| formula | space group | system | experiment | method | average volume per atom [Å^3/atom] |
|---|---|---|---|---|---|
| IrRuCu2Al4 | P3m1 | - | - | DFT (PBEsol) | 14 |
| HfZrS4 | P-3m1 | biaxially strained by +2.25% in the (0001) plane | - | r2SCAN+D3(BJ) | 23 |
| Ba2Pt2SnSbGe4 | Amm2 | - | - | HSE06 hybrid DFT | 23 |
| ScHf3Zr2 | P-62m | - | - | HSE06 hybrid DFT | 23 |
| Zn2OS | I-42d | -2.4% biaxial strain in the (100) plane | - | MACE-MPA-0 (machine-learned potential) | 15 |
| wurtzite zinc oxide | P63mc | biaxially strained by -2% in the (10-10) plane | unstrained ZnO (P63mc): volume = 11.90 Å³/atom (298 K, diffraction) | PET-OMAD-S (machine-learned potential) | 12 |
| Sr2ScAuO6 | Fm-3m | - | - | DFT (PBEsol) | 13 |
| Sb2Sc2SeS3Te2 | Cm | - | - | HSE06+D3(BJ) | 25 |